Computed values

* BaBe(OH)4 (P4bm): r²SCAN+rVV10 magnetic moment 0.0 μB per atom
* CaMn₂N₂ (Imm2, orthorhombic): r2SCAN meta-GGA mass density 3.98 g/cm^3, cohesive energy 4.24 eV per atom
* MnSbSe2I (C2/m): r²SCAN+rVV10 average volume per atom 27 Å³ per atom [observed: volume = 27.15 Å³/atom (153 K, diffraction)]
* ClO₂F (P2₁2₁2₁, orthorhombic): diffusion Monte Carlo on cohesion (with LDA's fixed nodes) E_coh (DMC) 1.95 eV per atom
* LiZrPdAl (F4̄3m, cubic): r²SCAN+rVV10 average volume per atom 16 Å³ per atom
* Na4GeO4 (P-1): r2SCAN meta-GGA optical dielectric constant calculated with r2SCAN 2.56
* KNiCl₃ (I4/mcm, tetragonal): r²SCAN+U+rVV10 fit to orders, Monte Carlo Néel temperature from energy mapping 317 K
* PaPtGe (Imm2, orthorhombic): r2SCAN meta-GGA formation enthalpy -1.0 eV per atom
* LiClO₄·H₂O (P1, triclinic): HSE06 hybrid DFT theoretical smallest valence-to-conduction band separation at the same k-point 8.37 eV
* RbLiCrO₄ (P31c, trigonal): r2SCAN meta-GGA average volume per atom 16 Å³ per atom [observed: RbLiCrO4 (P63): volume = 16.92 Å³/atom (diffraction)]
* Na₃B₃O₄(OH)₄ (Cc, monoclinic): r²SCAN+rVV10 magnetic moment 0.0 μB per atom
* BaZrF6 (R-3): r2SCAN meta-GGA formation enthalpy -4.1 eV per atom
* Ra2HgSe2 (P4/nmm): HSEsol formation enthalpy -1.6 eV per atom
* UPt₂Si₂ (P4/nmm, tetragonal): DFT (PBE) magnetic moment 0.0 μB per atom
* MgFe2F6 (C2/m): DFT (PBE) mass density 3.94 g/cm^3, cohesive energy 4.47 eV per atom
* Mg₄Ni₂TiO₈ (I4/mmm, tetragonal): r²SCAN+U maximum local magnetic moment 1.66 μB, J_s 0.00 T, energy gain of the FM state over the most stable alternative spin configuration -118 meV per magnetic atom